1. Pb₂SnTiO₆ in I4/m, +2% biaxial strain parallel to (100): PBE volume per atom 13.5 A^3/atom
2. MgHgZnTe₃ in Imm2: LDA electron effective mass m* 0.06 m_0
3. Ta3Ru2 in P4/mmm: PBE N(E) within ~0.2 eV of E_F 0.952 states/eV per atom
4. Ti₆GaBSb in P-6, +0.5% [0001] uniaxial strain: LDA N(E) within ~0.2 eV of E_F 0.702 states/eV per atom
5. WZrS4 in P-3m1: GFN1-xTB (tight binding) (remark: doubtful: it relaxed to a cell whose proportions differ from the given one's by over 8%) volume per atom 19.1 A^3/atom
6. KTiPI in R3m: PBEsol calculated density 3.923 g/cc, mean NN distance 2.764 Å, lattice constant a 3.893 Å, lattice constant c 23.69 Å, mean bond length between the I site and its 3 nearest neighbours 3.015 Å
7. TiTa₂Nb₃N₆ in P3m1, +1.6% biaxial strain parallel to (0001): LAK N(E) within ~0.4 eV of E_F 0.284 states/eV per atom
8. Hg₃Se₂Te in P-3m1: PBE volume per atom 25.9 A^3/atom
9. NbAl₅ in P6₃22: RPBE volume per atom 16.7 A^3/atom
10. hafnium diselenide in I-42d: PBE Hill-averaged shear modulus G_H 5.43 GPa, E_VRH 12.95 GPa, elastic constant C11 13.50 GPa, elastic constant C12 -0.75 GPa, elastic constant C13 6.38 GPa
11. NbPtAl₂ in Pmc2₁: PBEsol volume per atom 15.6 A^3/atom
12. ordered Mg₀.₅Zn₀.₅Se in R3m, under 4.5 GPa: PBEsol (remark: without LO-TO splitting) top zone-centre optical mode 328 cm-1
13. In4TeSe2S in Fmm2: PET-OMat-S (machine-learned potential) (remark: without LO-TO splitting) top zone-centre optical mode 275 cm-1
14. Sc₃AlN in Pm-3m: PBEsol (remark: without LO-TO splitting) top zone-centre optical mode 516 cm-1
15. CoNi₇Si₄ in P-3m1, under 5 GPa: PBE volume per atom 10.7 A^3/atom
16. NbMn2Al in Fm-3m, +1% biaxial strain in the (001) plane: r2SCAN N(E) within ~0.2 eV of E_F 0.585 states/eV per atom, Fermi velocity averaged over the Fermi surface 3.251 10⁵ m/s, spin polarization near E_F 23.72 %, maximum local spin moment 2.798 μB
17. VTa2CN2 in P3m1: PBEsol N(E) within ~0.2 eV of E_F 0.486 states/eV per atom, orientationally averaged unscreened plasma frequency 3.682 eV, free-carrier plasma energy in the ab plane 4.426 eV, c-axis Drude plasma frequency 1.226 eV, bulk resistivity × MFP, directional mean 12.89 10⁻¹⁶ Ω m², basal-plane ρλ 8.943 10⁻¹⁶ Ω m²
18. InLiO in P4/mmm, +1.5% biaxial strain parallel to (001): PBEsol N(E) within ~0.2 eV of E_F 0.160 states/eV per atom, strain energy E_s 2.320 meV per atom, ⟨σ_∥⟩ (tension positive) 2.153 GPa
19. Al2PAs in P3m1: GW (G0W0 from PBEsol) computed lowest direct band-gap energy E_dir 2.526 eV
20. Cs₂PtAuO₆ in Fm-3m: PBE computed band gap 0.00 eV
21. Nb₂Pt₃SSe₉ in P3m1: PBE+D3(BJ) heat of formation -0.54 eV atom⁻¹
22. ordered NaCl₀.₈Br₀.₂ in R-3m, -1.2% biaxial strain parallel to (0001): LDA computed lowest direct band-gap energy E_dir 4.064 eV
23. spinel nickel cobalt sulfide, (110) biaxial strain, ε_∥ = -3.6%, ε_⊥ = 0: PBEsol N(E) within ~0.4 eV of E_F 0.445 states/eV per atom, ⟨σ_∥⟩ (tension positive) -14.77 GPa
24. ilmenite-type zinc metagermanate: rigid-ion Morse (force field) (remark: without LO-TO splitting) top zone-centre optical mode 866 cm-1
25. Na₂NiCoAs₂ in P-4m2: PET-OMat-S (machine-learned potential) Hill-averaged shear modulus G_H 21.80 GPa, E_VRH 55.86 GPa, elastic constant C11 88.05 GPa, elastic constant C12 12.94 GPa, elastic constant C13 33.37 GPa, elastic constant C33 51.44 GPa
26. Sb₄GaVO₁₀ in Cm, -1.6% biaxial strain parallel to (001): PBE (remark: doubtful) electron effective mass m* 3.50 m_0
27. aluminum nitride in P6₃/mmc: PBE+D3(BJ) volume per atom 8.4 A^3/atom; vs experiment: AlN (P63mc): volume = 10.43 Å³/atom (diffraction)
28. ordered Sn₀.₂₅Ge₀.₇₅C in P3m1: HSE06@PBE computed lowest direct band-gap energy E_dir 3.158 eV
29. Zn₂SnHfO₆ in R3: MACE-MPA-0 (machine-learned potential) elastic constant C44 78.16 GPa
30. IrCu in R-3m: LAK computed band gap 0.00 eV
31. ordered Sn₀.₁Si₀.₄Ge₀.₅ in I-4: GFN1-xTB (tight binding) volume per atom 23.8 A^3/atom
32. ZrNbN2 in Imma, +1% uniaxial strain along [100]: PBE N(E) within ~0.4 eV of E_F 0.393 states/eV per atom